GeSb2Te4 (#119) was studied in PET-MAD-S 1.6 (machine-learned potential), where its volume equals 31.8 Å^3/atom.
As measured, V2O5 (Pmmn) has a volume of 12.65 Å³/atom (diffraction). Within r2SCAN+SOC, V2O5 (R-3m) (remark: doubtful: it relaxed to a cell whose proportions differ from the given one's by over 8%) is found to have a volume of 15.6 Å^3/atom.
In the lab, unstrained NiCrAs (P-62m) shows a volume of 13.09 Å³/atom (diffraction). Within PBE, NiCrAs (#189) (-1.2% isotropic strain within the (0001) plane) is found to have a volume of 13.3 Å^3/atom.
In experiments on LiCl (Fm-3m), the volume is 17.00 Å³/atom (diffraction). rock-salt LiCl was studied in r2SCAN, where its volume equals 16.5 Å^3/atom.
Within PBE, Zr8CN7 (#12) (uniaxial strain ∥ [100]: +1.2%) is found to have a volume of 12.3 Å^3/atom.
GeSi3C4 (R3m) (at 15 GPa) was studied in GFN1-xTB (tight binding), where its volume equals 10.7 Å^3/atom.
Measurements on In (I4/mmm) find a volume of 25.49 Å³/atom (diffraction). Within PET-OMat-S (machine-learned potential), hcp In (#194) (initial structure: hcp) is found to have a volume of 27.8 Å^3/atom.
Experimentally, Pb3La (Pm-3m) has a volume of 30.16 Å³/atom (diffraction). Pb3La (#221) was studied in PBE, where its volume equals 31.2 Å^3/atom.
Mo4Cr2NbHf (#123) (uniaxial strain ∥ [001]: -1%) was studied in PET-OMat-S (machine-learned potential), where its volume equals 15.5 Å^3/atom.
Mo2WZr3N6 (#156) (under 5 GPa pressure) was studied in PET-MAD-S 1.6 (machine-learned potential), where its volume equals 11.0 Å^3/atom.
PbSn2Se3 (P-3m1) (-4.5% uniaxial strain along [0001]) was studied in SevenNet-l3i5 (machine-learned potential), where its volume equals 28.2 Å^3/atom.
Within PBE+D3(BJ), ZnHgSeTe (#25) is found to have a volume of 29.2 Å^3/atom.